Simulation summary

SevenNet-l3i5 (machine-learned potential) predicts that PbMg3Se2Te2 (space group Pm) has a shear modulus (Hill average) of 5.76 GPa, a Young's modulus (Hill average) of 16.27 GPa, a Poisson's ratio (Hill average) of 0.411, a longitudinal speed of sound in a polycrystal of 2.996 km/s, a transverse speed of sound in a polycrystal of 1.164 km/s and an elastic Debye temperature of 121.5 K.
SevenNet-l3i5 (machine-learned potential) gives NaInO (space group P4/mmm, tetragonal) a shear modulus (Hill average) of 35.40 GPa, a Young's modulus (Hill average) of 80.62 GPa and a highest zone-centre vibration of the computed cell of 335.2 cm⁻¹.
revPBE+D3(BJ) gives Bi2Te3 (space group R-3m) a shear modulus (Hill average) of 26.86 GPa, a Young's modulus (Hill average) of 66.25 GPa, an elastic constant C11 of 83.83 GPa, an elastic constant C12 of 18.94 GPa, an elastic constant C13 of 29.20 GPa and an elastic constant C33 of 54.12 GPa. Experiment gives it a shear modulus of 18 GPa (polycrystal, 300 K, resonant ultrasound), a Young's modulus of 47 GPa (polycrystal, 300 K, resonant ultrasound), a C11 of 68.47 GPa (single crystal, 300 K), a C12 of 21.8 GPa (280 K, ultrasound), a C13 of 27.04 GPa (single crystal, 300 K) and a C33 of 47.68 GPa (single crystal, 300 K, sound velocity).
PET-OMat-S (machine-learned potential) gives Pb2MnBa (space group I4/mmm, tetragonal) (remark: not the ground state) a shear modulus (Hill average) of 10.29 GPa, a Young's modulus (Hill average) of 27.14 GPa, an elastic constant C11 of 47.37 GPa, an elastic constant C12 of 19.22 GPa, an elastic constant C13 of 15.97 GPa and an elastic constant C33 of 32.48 GPa.